Calculated properties

Crystal; Symmetry; System; Theory; Result; measured
NdZnPO; R-3m; -; DFT-r2SCAN; "phononic thermal conductivity κph parallel to the crystallographic a axis at 300 K from the BTE at the r2SCAN level 11.20 W/(m·K); BTE-calculated b-direction phonon thermal conductivity κph at 300 K in r2SCAN 11.20 W/(m·K); κph ∥ c (300 K, BTE, r2SCAN) 6.23 W/(m·K); phonon mean free path at 50% cumulative lattice thermal conductivity at 300 K (BTE, r2SCAN) 88.2 nm; isotopically pure average lattice thermal conductivity at 300 K (r2SCAN, BTE) 9.84 W/(m·K); Γ_4ph/Γ_total of heat-carrying phonons at 300 K (r2SCAN, BTE) 6.6 %"; -
IrTe2; Pa-3; (100) surface; r2SCAN+rVV10; WF 4.64 eV; IrTe2 (P-3m1): work function = 5.3 eV (single crystal, (001) face, 298 K, photoemission secondary-electron edge)
InAl3Te6; Pm; gap: HSE06, wavelength: 589, thickness: 500; r2SCAN with independent particles and HSE06's gap; "polarization anisotropy of the absorption onset 0.84 eV; α at λ = 589 nm 1.68 per μm; theoretical maximum solar cell efficiency for a film 500 nm thick 20.8 %; electronic contribution to the relative permittivity at the independent-particle level 7.37"; -
NbZr2; P-3m1, trigonal; (01-11)-oriented surface; DFT-r2SCAN; WF 4.04 eV; -